Computed values

- scandium thallium selenide ScTlSe2 in R-3m: PBEsol effective mass of electrons 0.74 m0
- AlGa3P2As2 in P-1: LDA effective mass of electrons 0.20 m0
- francium potassium arsenide FrK2As in Fm-3m: HSE06 effective mass of electrons 0.12 m0
- CsRbHOCl in Cm: r²SCAN+D4 effective mass of electrons 0.43 m0
- HfSSe in C2/m: rVV10 effective mass of electrons 0.53 m0
- bismuth sulfide Bi2S3 in P31c: r²SCAN effective mass of electrons 0.22 m0 [measured: Bi2S3 (Pnma): electron mass 0.76 m_e (polycrystal, 3.4e+19 carriers per cm³, 295 K)]
- CuCdHgAlS4 in I-4: TASK effective mass of electrons 0.24 m0
- Li6NCl3 in P-3m1: PBEsol effective mass of electrons 0.46 m0
- lithium niobate-type ZnGeO3: PBEsol effective mass of electrons 0.22 m0
- potassium gallium selenide KGaSe2 in C2/c: HISS effective mass of electrons 0.26 m0
- rubidium lithium cadmium oxide RbLiCd3O4 in Cm: r²SCAN effective mass of electrons 0.26 m0
- Tl2CdGeS4 in I-42m: LDA effective mass of electrons 0.40 m0